First-principles data

Within GGA-PBEsol, ordered Ta0.5Nb0.5Al3 (Cmmm) ((010) in-plane biaxial strain of -0.75%) (remark: without LO-TO splitting) is found to have a top zone-centre optical mode of 408 cm-1.

Within RPBE, BaSi2 (P6/mmm) (at 0.5 gigapascals) (remark: without LO-TO splitting) is found to have a top zone-centre optical mode of 381 cm-1. When BaSi2 (orthorhombic, Pnma) is measured, the highest zone-centre phonon is 486 cm⁻¹ (film, Raman microscopy).

Within GGA-PBE, antifluorite Na2Te (+0.8% strain applied along the [111] axis) (remark: without LO-TO splitting) is found to have a top zone-centre optical mode of 151 cm-1.

ScZrC2 (R-3m) was studied in SevenNet-0 (machine-learned potential) (remark: without LO-TO splitting), where its top zone-centre optical mode equals 712 cm-1.

Within EAM (force field), L10 AuCu (P4/mmm) (+1% biaxial strain in the (001) plane) (remark: without LO-TO splitting) is found to have a top zone-centre optical mode of 198 cm-1.

wurtzite ZnS ((0001) in-plane biaxial strain of -1%) was studied in GGA-PBE (remark: without LO-TO splitting), where its top zone-centre optical mode equals 325 cm-1. Experiment gives unstrained ZnS (F-43m) a highest zone-centre phonon of 278 cm⁻¹ (at 16 K, by Raman scattering).

TiMo2Ni9 (R3m) was studied in EAM (force field) (remark: without LO-TO splitting), where its top zone-centre optical mode equals 347 cm-1.

Within revPBE, ordered In0.5Al0.5Sb (P-4m2) (remark: without LO-TO splitting) is found to have a top zone-centre optical mode of 296 cm-1.

Within GGA-PBEsol, sinoite (Si2N2O) (remark: without LO-TO splitting) is found to have a top zone-centre optical mode of 1059 cm-1.

WCr2B3 (Cmcm) was studied in SevenNet-0 (machine-learned potential) (remark: without LO-TO splitting), where its top zone-centre optical mode equals 788 cm-1.

Within MACE-MPA-0+D3(BJ) (machine-learned potential), HgTiO2Cl2 (Pmm2) (remark: without LO-TO splitting) is found to have a top zone-centre optical mode of 470 cm-1.

rock-salt ZrN (Fm-3m) was studied in GGA-PBEsol (remark: without LO-TO splitting), where its top zone-centre optical mode equals 501 cm-1.

AuGaSe2 (P3m1) was studied in PET-MAD-S 1.6 (machine-learned potential) (remark: without LO-TO splitting), where its top zone-centre optical mode equals 240 cm-1.

Al3PAsSb (Cm) was studied in MACE-MPA-0 (machine-learned potential) (remark: without LO-TO splitting), where its top zone-centre optical mode equals 391 cm-1.

CdPd2 (Fd-3m) was studied in PET-MAD-S 1.6 (machine-learned potential) (remark: without LO-TO splitting), where its top zone-centre optical mode equals 313 cm-1.

Within r²SCAN, a sheet of WS2 (+0.5% uniaxial strain along a shortest lattice vector) (remark: without LO-TO splitting) is found to have a top zone-centre optical mode of 435 cm-1.

Within PBE+D3(BJ), trigonal Te (P3_221) (remark: without LO-TO splitting) is found to have a top zone-centre optical mode of 127 cm-1. As measured, it has a highest zone-centre phonon of 141 cm⁻¹ (Raman at room temperature).

rhombohedral BaTiO3 ((0001) in-plane biaxial strain of -2.4%) was studied in PET-OMat-S+D3(BJ) (machine-learned potential) (remark: without LO-TO splitting), where its top zone-centre optical mode equals 545 cm-1. When unstrained BaTiO3 (R3m) is measured, the highest zone-centre phonon is 522 cm⁻¹ (single crystal, Raman scattering).

ordered Sn0.5Ge0.5 (F-43m) (at 3 gigapascals) was studied in PET-OMat-S (machine-learned potential) (remark: without LO-TO splitting), where its top zone-centre optical mode equals 237 cm-1.

Within GGA-PBEsol, Ge3Si3N8 (C2) (+2.4% uniaxial strain along [001]) (remark: without LO-TO splitting) is found to have a top zone-centre optical mode of 900 cm-1.

PbSrHf2O6 (Fm-3m) was studied in MACE-MPA-0 (machine-learned potential) (remark: without LO-TO splitting), where its top zone-centre optical mode equals 808 cm-1.

NaAuSe (P4/nmm) was studied in rev-vdW-DF2 (remark: without LO-TO splitting), where its top zone-centre optical mode equals 202 cm-1.

Within r²SCAN, AgInS2 (I4/mcm) (remark: without LO-TO splitting) is found to have a top zone-centre optical mode of 358 cm-1.

A nanosheet of AlS was studied in MACE-MPA-0 (machine-learned potential) (remark: without LO-TO splitting), where its top zone-centre optical mode equals 439 cm-1.

Within MACE-MPA-0 (machine-learned potential), Sr2HfPbO6 (I4/m) (remark: without LO-TO splitting) is found to have a top zone-centre optical mode of 724 cm-1.

Within SevenNet-l3i5 (machine-learned potential), AgCuCl2 (P4/mmm) (remark: without LO-TO splitting) is found to have a top zone-centre optical mode of 204 cm-1.

Within GGA-PBEsol, fluorite-type Al2Cu (remark: without LO-TO splitting) is found to have a top zone-centre optical mode of 288 cm-1.

Within PET-OMat-S+D3(BJ) (machine-learned potential), hexagonal CrSi2 (at 1.5 gigapascals) (remark: without LO-TO splitting) is found to have a top zone-centre optical mode of 494 cm-1. When CrSi2 (P6222) is measured, the highest zone-centre phonon is 456 cm⁻¹ (the highest Raman-active mode, at 295 K, by Raman spectroscopy, on a single crystal).

SrSn3 (Pm-3m) was studied in GGA-PBEsol (remark: without LO-TO splitting), where its top zone-centre optical mode equals 152 cm-1.

SrAu5 (P6/mmm) (+1.5% uniaxial strain along [0001], other dimensions held) was studied in GGA-PBE (remark: without LO-TO splitting), where its top zone-centre optical mode equals 163 cm-1.

K2ZnZrSe4 (F-43m) was studied in SevenNet-0 (machine-learned potential) (remark: without LO-TO splitting), where its top zone-centre optical mode equals 326 cm-1.

alpha-AlF3 was studied in r²SCAN (remark: without LO-TO splitting), where its top zone-centre optical mode equals 700 cm-1.